Computed values

At the an optimally tuned hybrid with spin-orbit coupling level, K3Sn3Sb2As (space group Cmc21) shows a theoretical electronic band gap of 0.94 eV.

According to hybrid DFT (HSE06), Lu(BF4)F2 (space group Pbca) has a theoretical electronic band gap of 9.88 eV.

According to DD-r²SCANH with spin-orbit coupling, LiLuMgN<sub>2</sub> (space group P3m1, trigonal) has a theoretical electronic band gap of 2.94 eV.

According to HSE06+D3, LuBr<sub>3</sub> (space group P6<sub>3</sub>/mmc, hexagonal) has a theoretical electronic band gap of 3.73 eV.

According to DFT (r2SCAN), Na<sub>3</sub>Li<sub>5</sub>Si<sub>2</sub>O<sub>8</sub> (space group Cc, monoclinic) has a theoretical electronic band gap of 5.08 eV.

According to HSE06+D3, ScHIBr (space group Cmc2<sub>1</sub>, orthorhombic) has a theoretical electronic band gap of 3.07 eV.

At the hybrid DFT (HSE06) level, cubic Cs<sub>3</sub>Sb (space group Fm-3m, cubic) shows a theoretical electronic band gap of 1.49 eV. Experiment gives it a band gap of 1.6 eV (DO3).

At the r²SCAN+rVV10 level, Na<sub>2</sub>LiAgTe<sub>2</sub> (space group Pmc2<sub>1</sub>, orthorhombic) shows a theoretical electronic band gap of 1.70 eV.

At the hybrid DFT (HSE06) level, K<sub>4</sub>H<sub>3</sub>(OH) (space group Amm2, orthorhombic) shows a theoretical electronic band gap of 4.34 eV.

According to hybrid DFT (HSE06), Cs<sub>2</sub>KSc<sub>3</sub>Hf<sub>2</sub>S<sub>10</sub> (space group Cm, monoclinic) has a theoretical electronic band gap of 2.59 eV.

According to DFT (r2SCAN), Sc<sub>2</sub>PdIn (space group Fm-3m, cubic) has a theoretical electronic band gap of 0.00 eV.

At the DD-r²SCANH with spin-orbit coupling level, Cs2PoBr6 (space group P-3m1) shows a theoretical electronic band gap of 3.14 eV.

At the r²SCAN+U level, Li2CoAlO4 (space group C2/m) shows a theoretical electronic band gap of 3.16 eV.

At the HSE06+D3 level, MoSeS (space group R3m, rhombohedral) shows a theoretical electronic band gap of 1.12 eV. As measured, MoSeS (Janus 1H monolayer, P3m1) has an optical gap of 1.75 eV (monolayer, 77 K, photoluminescence).

At the hybrid DFT (HSE06) level, Mg<sub>3</sub>CdO<sub>4</sub> (space group Cmmm, orthorhombic) shows a theoretical electronic band gap of 4.02 eV.

According to hybrid DFT (HSE06), WO<sub>3</sub> (space group P6<sub>3</sub>, hexagonal) has a theoretical electronic band gap of 3.64 eV. In the lab, WO3 (P21/c) shows a band gap of 2.7 eV (indirect).